Computed values

trigonal CoNi2Si6 (P-3m1); revPBE; calculated band gap Eg 0.00 eV
tetragonal Ba2SrPbHf4O12 (I4/mmm), -2.4% uniaxial strain along [100]; DFT (PBE); calculated band gap Eg 3.69 eV
In5GaS6, two-dimensional structure; HSE06@PBE; calculated band gap Eg 2.54 eV
rhombohedral GaAlO3 (R3c), +1.5% biaxial strain in the (10-10) plane, other dimensions held; PBE0@PBE; calculated band gap Eg 6.09 eV [observed: GaAlO3 (alloy, R-3c): band gap 6.45 eV (film, XPS energy-loss onset)]
rhombohedral PdAu (R-3m), +2.4% uniaxial strain along [1-100]; rev-vdW-DF2; calculated band gap Eg 0.00 eV
monoclinic HgCd5Se5Te (Cm); HSE06@PBE; calculated band gap Eg 0.94 eV
orthorhombic AgGaAsCl (I2_12_12_1); HSE06 hybrid DFT; calculated band gap Eg 1.29 eV
Ga2PAs (P3m1); GLLB-SC; calculated band gap Eg 1.69 eV [observed: GaP0.5As0.5 (alloy, F-43m): band gap 2.05 eV]
rhombohedral TiV (R-3m); WC; calculated band gap Eg 0.00 eV
SnGeS2 (Pmn21), on the lattice of SnGeSe2; HSEsol; calculated band gap Eg 1.67 eV
tetragonal Ti2CO2 (I-4m2); HSE06 hybrid DFT; calculated band gap Eg 1.80 eV
GeSiN2O (Cc); r2SCAN meta-GGA; calculated band gap Eg 4.41 eV
monoclinic PtBrCl (Cc), +1.5% biaxial strain in the (010) plane, other dimensions held; rev-vdW-DF2; calculated band gap Eg 0.61 eV
hexagonal CoFe (P-6m2); LAK; calculated band gap Eg 0.00 eV [observed: CoFe (phase not stated): band gap 0 eV (metallic, no gap)]
monoclinic Pb3ZnS3Se (Pm); PBE0; calculated band gap Eg 2.26 eV
La2ScIn9 (P-3m1); WC; calculated band gap Eg 0.00 eV